DFT results

Compound & Symmetry & System & Method & Remark & Enthalpy of formation [eV per atom] & measured \\
\hline
orthorhombic F3 Li2 Na1 & Immm, no. 71 & - & SevenNet-l3i5 (machine-learned potential) & - & -2.86 & - \\
monoclinic ordered Cd₀.₆₂₅Hg₀.₃₇₅Te & Pm, no. 6 & Pm-ordered, unlike-pair fraction 33% & PET-OMat-S (machine-learned potential) & - & -0.34 & - \\
ErTa & P-6m2 & - & PET-OMat-S (machine-learned potential) & - & 0.44 & - \\
cubic Ge1 Mn1 Ni1 Sn1 & F-43m, no. 216 & - & PET-OMat-S (machine-learned potential) & - & 0.25 & - \\
LiCa2Co3O6 & Fmmm & - & PBE+U & - & -1.96 & - \\
trigonal C3 Si2 W1 & P3m1, no. 156 & - & PBE & - & 0.06 & - \\
CrB-type CaSi & Cmcm, no. 63 & - & MACE-MPA-0 (machine-learned potential) & - & -0.55 & formation enthalpy = -99.21 kJ/mol (powder, 298 K, Knudsen effusion mass spectrometry and microbalance) \\
tetragonal ordered Cs₀.₅Rb₀.₅PbI₃ & P4/mmm, no. 123 & - & PBE & doubtful: it includes the strain energy of another functional's geometry & -1.13 & - \\
tetragonal Nb2 S5 & I4/mmm, no. 139 & - & vdW-DF-cx & - & -0.58 & - \\
monoclinic Hf2 Mo1 N6 Ti3 & Cm, no. 8 & - & r2SCAN & - & -1.65 & - \\
orthorhombic Al1 As3 Bi1 Ga3 & Amm2, no. 38 & - & PBEsol & - & -0.20 & - \\
orthorhombic Hf2 Mg3 O7 & Cmc2₁, no. 36 & - & revPBE & doubtful: it includes the strain energy of another functional's geometry & -2.82 & - \\
Ti2NiAl3 & Pmm2 & - & PBEsol & - & -0.43 & - \\
Cr2WMoN4 & P3m1 & - & SevenNet-l3i5 (machine-learned potential) & - & -0.44 & - \\
TaNbS8 & P422 & - & PET-OMat-S (machine-learned potential) & - & -0.55 & - \\
cubic Ca6 O8 Ti1 & Fm-3m, no. 225 & - & PBEsol & - & -3.13 & - \\
Ti13Ta9Ni8 & R3m & - & PBE & - & -0.07 & - \\
rhombohedral Br1 Ni1 P1 Zn1 & R3m, no. 160 & - & rev-vdW-DF2 & - & -0.23 & - \\
RhPtPb4 & Cmme & - & MACE-MPA-0 (machine-learned potential) & - & -0.11 & - \\
InGaS3 & R32 & - & AM05 & doubtful: it includes the strain energy of another functional's geometry & -0.48 & - \\
TiWNb5Ru7 & Amm2 & - & PBE & - & -0.21 & - \\
orthorhombic Ni3 Pt1 Si4 & Cmmm, no. 65 & - & PBEsol & - & -0.35 & - \\
orthorhombic As2 B3 Ga1 N2 & Pmm2, no. 25 & - & r2SCAN & doubtful: it includes the strain energy of another functional's geometry & 0.09 & - \\
trigonal Cl6 Cs2 Cu1 Sc1 & P-3m1, no. 164 & - & PBEsol & - & -1.86 & - \\